- MnFePtNi [Pmmm], +3% strain applied along the [001] axis: GGA-PBEsol largest Pt–ligand distance in the first coordination shell 2.622 angstrom, average strain perpendicular to the loading direction -1.027 %
- AlSc2GaN4 [C2/m]: GGA-PBE (remark: doubtful) CBM effective mass 0.45 mₑ
- AgSbSSe [R3m]: r²SCAN volume per atom 28 Å³ per atom
- tetracobalt nitride [P-43m]: revTPSS theoretical E_gap 0.0 eV
- Th3Tl5 [Cmcm]: PET-OMat-S (machine-learned potential) volume per atom 29 Å³ per atom
- zirconium mononitride [P6_3/mmc]: LDA DOS near EF (about ±0.2 eV) 0.343 states/eV per atom, average vF 5.676 10⁵ m/s
- AlCu [Pmmn]: PET-OMat-S (machine-learned potential) volume per atom 14 Å³ per atom [measured: AlCu (C2/m): volume = 14.03 Å³/atom (diffraction)]
- W5Mo2 [Fmmm], +3.6% strain applied along the [010] axis: r²SCAN unit-cell edge length a 3.137 angstrom, lattice constant b 4.640 angstrom, c-axis lattice parameter 30.94 angstrom, ρ_calc 16.39 g cm⁻³, average nearest-neighbor distance 2.708 angstrom, minimum distance from W to its nearest neighbors 2.704 angstrom
- MgZnO2 [Cm], -3% biaxial strain in the (001) plane: rigid-ion Morse (force field) energy relative to the unstrained structure 10.58 meV/atom, direction-averaged in-plane stress σip (positive for tension) -4.807 GPa
- PbReO3 [P6_3mc]: GGA-PBEsol volume per atom 16 Å³ per atom
- Hf4SeS3Te4, nanosheet, ε_biax = -2% in plane: GGA-PBEsol DOS near EF (about ±0.2 eV) 0.248 states/eV per atom, energy relative to the unstrained structure 7.190 meV/atom, average in-plane stress (tensile positive) -1.146 N/m
- Li2PdH4 [I4/mmm]: GGA-PBEsol volume per atom 9 Å³ per atom
- Sn4SSeTe2 [Pm], on the lattice of Pb4SSeTe2: r²SCAN average nearest-neighbor distance 2.785 angstrom, average distance from the Sn site to the atoms in its nearest-neighbour shell 3.155 angstrom
- AuAg2Sn3 [Fmm2], -1% strain applied along the [100] axis: GGA-PBE theoretical E_gap 0.0 eV
- CaMg2Bi2 [P-3m1], uniaxially strained by +1% along [1-100], zero transverse strain: GGA-PBEsol (remark: without LO-TO splitting) ω_max(Γ) 231 1/cm
- InGaMgO4 [R3m], uniaxially strained by +1% along [0001], zero transverse strain: GGA-PBEsol (remark: doubtful) hole effective mass (harmonic mean over directions) 2.801 mₑ
- GeSiO4 [P2_1], biaxially strained by -0.75% in the (001) plane: GGA-PBE hole effective mass (harmonic mean over directions) 2.646 mₑ
- VMo7N8 [P3m1]: SevenNet-0 (machine-learned potential) Voigt–Reuss–Hill shear modulus 128.5 GPa, Hill-averaged Young's modulus 343.4 GPa, C11 484.7 GPa, C12 270.5 GPa, C13 246.5 GPa, C33 672.0 GPa
- SnGe2Si3N8 [Pm]: GGA-PBEsol CBM effective mass 0.35 mₑ
- Zn4SSe3 [Pmm2]: GGA-PBEsol theoretical E_gap 0.0 eV
- RuNiSi4 [P4/mmm]: MACE-MPA-0 (machine-learned potential) (remark: doubtful: it relaxed to a cell whose proportions differ from the given one's by over 8%) heat of formation -0.4 eV/atom
- Zr3In2Ga3 [P-6m2]: LDA ρ_calc 7.574 g cm⁻³, average nearest-neighbor distance 2.861 angstrom, unit-cell edge length a 6.231 angstrom, c-axis lattice parameter 4.646 angstrom, ⟨d⟩ from the Zr site to its 12 NNs 3.007 angstrom
- tetragonal barium titanium oxide, biaxially strained by -0.75% in the (001) plane: PET-MAD-S 1.6 (machine-learned potential) volume per atom 13 Å³ per atom [measured: unstrained BaTiO3 (P4mm): volume = 12.86 Å³/atom (diffraction)]
- Sc7InN8 [P2/m], -2.4% strain applied along the [001] axis: GGA-PBE (remark: doubtful: the gap is so narrow that the bands may be inverted) hole effective mass (harmonic mean over directions) 0.413 mₑ